Computed values

formula & space group & system & functional & remark & result & lab value \\
\hline
tetragonal Mg$_2$CdZnTe$_4$ & I-42m, #121 & -1% biaxial strain in the (001) plane & M08-SO & - & calculated direct gap E$_g$,dir 3.659 eV & - \\
YLuCl2Br4 & C2 & - & r2SCAN+D3(BJ) & - & enthalpy of formation -2.4 eV atom⁻¹ & - \\
trigonal Ru$_5$NiCu$_4$ & P3m1, #156 & - & DFT (PBEsol) & - & density of states N(E) averaged over approximately E$_F$ ± 0.2 eV 1.002 states/eV per atom; spin polarisation in the vicinity of the Fermi level 0.09 % & - \\
NbPd2 & Immm & +2% uniaxial strain along [100] & HSE06 hybrid DFT & - & cell volume per atom 16 Å3/atom & - \\
trigonal FeCoRuGe & P3m1, #156 & P3m1 order with 67% unlike pairs & r2SCAN meta-GGA & - & density of states N(E) averaged over approximately E$_F$ ± 0.4 eV 0.276 states/eV per atom; spin polarisation in the vicinity of the Fermi level 55.28 %; highest spin moment of any atom 3.181 Bohr magnetons; energy measured from that of the P3m1 ordering with an unlike-pair fraction of 33% 2.011 meV/atom & - \\
monoclinic LiFeBr$_2$I$_2$ & C2, #5 & -1.5% biaxial strain in the (001) plane & HSEsol & - & direction-averaged hole mass m$_h$ (harmonic mean) 2.558 m_0; highest spin moment of any atom 3.949 Bohr magnetons & - \\
SrNiCl6 & R-3 & - & r2SCAN meta-GGA & - & bulk elastic modulus 29 GPa & - \\
cubic HfCo$_2$Sn & Pm-3m, #221 & - & DFT-LDA & doubtful & cell volume per atom 14 Å3/atom & HfCo2Sn (Fm-3m): volume 15.03 Å³/atom (diffraction) \\
tetragonal La$_2$RhPt$_3$Pb$_4$ & P-4m2, #115 & - & DFT (PBEsol) & - & enthalpy of formation -0.5 eV atom⁻¹ & - \\
Ge2Si2C & Imm2 & - & PET-OMat-S (machine-learned potential) & - & bulk elastic modulus 98 GPa & - \\
Pt2GeSi2 & P63/mmc & - & BEEF-vdW & - & cell volume per atom 17 Å3/atom & - \\
tetragonal PtRhNiAl$_3$ & P4mm, #99 & +2.4% uniaxial strain along [110] & HSE06 hybrid DFT & - & calculated band gap E$_g$ 0.0 eV & - \\